Computed values

crystal; symmetry; system; method; remark; highest Γ-point phonon frequency [1/cm]; measured
SnSiO4; Cmmm; pressure: 8 GPa; GGA-PBE; without LO-TO splitting; 845; -
wurtzite GaP; -; -; GGA-PBEsol; without LO-TO splitting; 366; GaP (zinc blende, F-43m): highest zone-centre phonon 367 cm⁻¹ (Raman spectroscopy)
YRbS2; R-3m; biaxially strained by +2% in the (11-20) plane; r²SCAN; without LO-TO splitting; 268; -
marcasite-type RuAs2; Pnnm; pressure: 8 GPa; GGA-PBE; without LO-TO splitting; 312; -
Zn2CdCoO4; Pm; -; MACE-MPA-0 (machine-learned potential); without LO-TO splitting; 500; -
TiZrO4; Cmmm; -; GGA-PBEsol; without LO-TO splitting; 784; TiZrO4 (alloy, Pbcn): highest zone-centre phonon 799 cm⁻¹ (Raman spectroscopy)
CuZrSi2; P4/nmm; biaxially strained by -1% in the (001) plane; PET-MAD-S 1.6 (machine-learned potential); without LO-TO splitting; 372; -
wurtzite CdS; P63mc; -; LDA; without LO-TO splitting; 302; CdS (F-43m): highest zone-centre phonon 246 cm⁻¹ (film, 4.1 nm, 100 K, in situ resonant Raman)
epsilon-MoO3; -; +1.6% [010] uniaxial strain, lateral dimensions fixed; rVV10; without LO-TO splitting; 992; unstrained MoO3 (Pnma): highest zone-centre phonon 1004 cm⁻¹ (298 K, b_u Mo-O1 stretch, infrared spectroscopy)
Cd3Y; Fm-3m; -; rev-vdW-DF2; without LO-TO splitting; 152; -
Al5P4As; R3m; -; GFN1-xTB (tight binding); without LO-TO splitting; 428; -
ZnAl3; Pm-3m; -; GGA-PBEsol; without LO-TO splitting; 304; -